Simulation summary

When the (100) surface of ScZn2Ga2 in I4/mmm (3.9 Å film) is calculated with DFT (r2SCAN), the avg. NN distance rNN is 2.572 Å, the separation of the film's two opposite outermost atomic planes is 2.511 Å and the min. internuclear distance is 2.513 Å.

When the (100) SrMg2PtSi surface in I4mm (4.4 Å film) is calculated with DFT (PBEsol), the surface energy per unit area is 0.98 J m-2.

We ran DFT (PBEsol) on the (11-20) surface of SrMg2P2 in P-3m1 (8.6 Å film) and found that its surface energy per unit area is 0.94 J m-2.

When the neutral point defect V(Ga) (8-fold site) in BaGa3Al4 in P4/mmm (32-atom cell, from the pure elements) is calculated with PET-OMat-S (machine-learned potential), the E_f is 0.64 eV.

We ran optB88-vdW on the point defect Cl(S) (next to 2 Mo and 1 V) in ZrMo2VS8 in Pmm2 (1 in 16) (remark: doubtful: it includes the strain energy of another functional's geometry) and found that its substitution energy E_sub is -0.43 eV.

We ran SevenNet-0 (machine-learned potential) on the (001) surface of Cu2HfS2Se in C2/m (13.3 Å film) and found that its surface energy per unit area is 0.30 J m-2.

We ran hybrid DFT (HSE06) on the neutral point defect Zn(Mg) (site 1 of 2) in Mg2Cd3Zn3O8 in Pm (32-atom cell, from the pure elements) and found that its E_f is 2.34 eV.

We ran DFT (PBEsol) on Ge9C in Imm2 and found that its mean density of states in a window of roughly ±0.2 eV centred on EF is 0.056 states/eV per atom.

When Mo substituting for Ta in TaS2 in R-3m (1 in 8) is calculated with MACE-MPA-0 (machine-learned potential) (remark: doubtful: it includes the strain energy of another functional's geometry), the substitution energy E_sub is 1.01 eV.

We ran MEAM (force field) on MnFe in P-3m1 and found that its volume is 12.0 Å3/atom.

We ran DFT (PBEsol) on CrRu2 in C2/m (remark: without LO-TO splitting) and found that its highest optical phonon frequency at Γ is 283 1/cm.

We ran DFT (r2SCAN) on SnGe11Si4 in P1 and found that its mean density of states in a window of roughly ±0.4 eV centred on EF is 0.042 states/eV per atom.

When Ta4NbWP6 in Imm2 is calculated with DFT (PBEsol), the mean density of states in a window of roughly ±0.4 eV centred on EF is 0.237 states/eV per atom.

We ran SevenNet-0 (machine-learned potential) on Y8Bi2TeS5 in Immm and found that its K0 is 79 GPa.

We ran DFT (r2SCAN) on the (001) RbSrCl3 surface in Pnma (7.6 Å film) and found that its E_vac − E_VBM is 6.96 eV.

We ran DFT (PBEsol) on the (010) surface of RbAu2PSe4 in I222 (12.0 Å film) and found that its electron affinity (EA) is 3.67 eV.

When undoped AgInO2 (3-layer polytype, R-3m) is measured, the band gap is 2.05 eV (powder, diffuse reflectance). We ran MS-B86bl on the point defect Re(In) in delafossite silver indium oxide in R-3m (1 in 7) (remark: doubtful: the moment doesn't fit the electron count, so bands are partly filled on this k-mesh) and found that its calculated largest eigenvalue gap in the neighborhood of the Fermi level is 0.430 eV and its calculated E_LUMO − E_HOMO is 0.000 eV.

We ran hybrid DFT (HSE06) on Ti3Ir2Ge3 in P-62m and found that its calculated energy gap is 0.00 eV.

We ran DFT (r2SCAN) on the (100) Ni4GeSi surface in Pmn2_1 (3.7 Å film) and found that its calculated energy gap is 0.00 eV.

When the (100) Sc2V3O8 surface in C2/m (14.9 Å film) is calculated with DFT (r2SCAN) (remark: doubtful: the gap is so narrow that the bands may be crossed or inverted), the calculated energy gap is 0.05 eV.

We ran hybrid DFT (HSE06) on Co substituting for Ta in Ta2AlC MAX phase in P63/mmc (1 in 16) and found that its mean density of states in a window of roughly ±0.4 eV centred on EF is 0.309 states/eV per atom.

When a sheet of HfZrNbS6 in P312 (4 layers) is calculated with vdW-DF3-opt2, the mean density of states in a window of roughly ±0.2 eV centred on EF is 0.493 states/eV per atom.

When Sb substituting for Cu in CuO in P42/mmc (1 in 16) is calculated with DFT (PBEsol) (remark: doubtful: the cells may be in different spin or electronic states, so their differences needn't come from the stated change), the mean density of states in a window of roughly ±0.4 eV centred on EF is 0.579 states/eV per atom.

When CaYPd8B2 in P-31m is calculated with hybrid DFT (HSE06), the mean density of states in a window of roughly ±0.4 eV centred on EF is 0.227 states/eV per atom.